## Y2RuSi (space group P4/mmm)
r2SCAN results
basal-plane ρλ: 17.17 10⁻¹⁶ Ω m²
ρ$_{0}$ × λ (∥ c): 11.20 10⁻¹⁶ Ω m²

## BaTiN₂ (space group I4̄2d, #122)
PET-MAD-S 1.6 (machine-learned potential) results
stiffness matrix element C44: 24.24 GPa
Poisson's ratio from the Hill-averaged bulk and shear moduli: 0.376
longitudinal sound velocity v$_{l}$ (polycrystalline): 5.134 km s⁻¹
transverse acoustic velocity v$_{T}$ in polycrystalline form: 2.292 km s⁻¹
θ$_{D}$ from elastic constants: 299.6 K

## Cs2ZnF4 (space group I4/mmm)
PET-MAD-S 1.6 (machine-learned potential) results
heat of formation: -2.86 eV per atom

## NiCu$_{2}$Al$_{3}$ (space group Cmmm, no. 65), lattice fixed to that of PtCu$_{2}$Al$_{3}$
r2SCAN results
λ$_{e}$-ph: 0.382
electron mean free path (EMFP) at room temperature: 16.36 nm

## RbKNaTiOF5 (space group Imm2)
PBEsol results
θ$_{D}$ from elastic constants: 366.7 K

## ordered ZnS$_{0.2}$Te$_{0.8}$ (space group R3m, no. 160)
r2SCAN results
heat of formation: -0.60 eV per atom

## Cd$_{2}$HgSe$_{3}$ (space group Cc, no. 9), biaxial ε$_{∥}$ = -0.75%, (001) plane
PBEsol results
remark: without LO-TO splitting
top zone-centre optical mode: 192 cm^-1

## Ba$_{3}$SrNb$_{2}$O$_{9}$ (space group P$\bar{3}$m1, no. 164), biaxial ε$_{∥}$ = -3%, (10$\bar{1}$0) plane
r2SCAN results
remark: without LO-TO splitting
top zone-centre optical mode: 854 cm^-1

## Cs$_{2}$KRbO$_{4}$Cl$_{2}$ (space group Cm, no. 8)
HSEsol+SOC results
mixing enthalpy with respect to Cm CsRbO$_{2}$Cl and Cm CsKO$_{2}$Cl: -0.483 meV per atom

## C4F12P2 (space group P-1)
HSE06+D3(BJ) results
heat of formation: -1.49 eV per atom

## WTiMo₂Te₈ (space group Pmm2, #25)
rVV10 results
calculated band gap E$_{g}$: 0.00 eV

## Ca2In2S5 (space group P-3m1), +1.6% biaxial strain in the (0001) plane
vdW-DF2 results
calculated band gap E$_{g}$: 0.22 eV

## SnF4 (space group I-43m)
rVV10 results
remark: doubtful: two programs disagree under rVV10
V/N: 13.8 Å^3/atom
lab value: SnF4 (I4/mmm): volume 13.01 Å³/atom (diffraction)

## Hg$_{6}$S$_{2}$Te$_{3}$Se (space group P1, no. 1)
LDA results
V/N: 29.6 Å^3/atom

## palmierite-type Ba$_{3}$V$_{2}$O$_{8}$, +1.5% axial strain in the [1$\bar{1}$00] direction
PBEsol results
calculated minimum direct energy gap: 3.915 eV
lab value: unstrained Ba3V2O8 (R-3m): optical gap 3.57 eV (powder, diffuse reflectance edge)

## SiNbC2 (space group I41/amd)
BEEF-vdW results
heat of formation: 0.24 eV per atom